LaGaSi2 (P-3m1) by DFT-HSE06 -> bulk modulus K 77 GPa
Al2CO (R-3m) by DFT-PBEsol -> enthalpy of formation -1.32 eV atom⁻¹
AgZn2InSe4 (I-42m), (001) in-plane biaxial strain of -4.5% by DFT-r2SCAN -> frequency of the lowest Γ-point optical mode (negative values denote imaginary frequencies) 40.34 cm⁻¹
GaAl4Sb3As2 (R3m) by evGW0@r2SCAN -> computed energy gap 1.01 eV
Co2NiCu3Zn3Al3 (Cmm2) by DFT-r2SCAN -> D_calc 7.328 g/cm3, mean nearest-neighbour distance 2.473 angstrom, lattice parameter a 4.125 angstrom, b 12.37 angstrom, c-axis lattice parameter 5.723 angstrom, average distance from Ni to its 8 nearest neighbors 2.482 angstrom
bcc Ca by DFT (LDA) -> mean atomic volume 37.4 A^3/atom [observed: Ca (Fm-3m): volume 43.34 Å³/atom (diffraction)]
Nb3CrC4 (Pm-3m), (001) in-plane biaxial strain of -1% by DFT-r2SCAN -> D_calc 7.359 g/cm3, mean nearest-neighbour distance 2.193 angstrom, minimum distance from Nb to its nearest neighbors 2.193 angstrom, longest Nb–X distance (X = first-shell neighbor) 2.222 angstrom, strain along the (001) plane normal 0.338 %
Al6PAs5 (P-4m2), pressure: 2 GPa by M06-2X -> computed lowest direct bandgap 4.125 eV
Mo4S7Se (Cm) by r2SCAN+D3(BJ) -> enthalpy of formation -1.03 eV atom⁻¹
TiNb2CN2 (P3m1) by DFT-r2SCAN -> enthalpy of formation -1.04 eV atom⁻¹
ZnAl2SnN4 (I-42m) by DFT-HSE06 -> mean atomic volume 11.8 A^3/atom
BeZnSe2 (P-4m2), +2% uniaxial strain along [001], other dimensions held by mBJ -> computed energy gap 3.55 eV
SrCd3C4N8 (R-3m) by TASK (remark: doubtful) -> harmonic mean of the directional hole effective masses 0.812 m_0
HfPt2Zn (P4/mmm) by DFT (LDA) (remark: without LO-TO splitting) -> highest-frequency Γ mode without LO–TO splitting 204 cm⁻¹
TaVNi6 (Cmmm), +3% uniaxial strain along [100], other dimensions held by MN15-L -> electronic DOS in a window of about ±0.2 eV centered on the Fermi energy 0.502 states/eV per atom
MgAlSiN3 (P21) by DFT-PBEsol -> computed energy gap 4.04 eV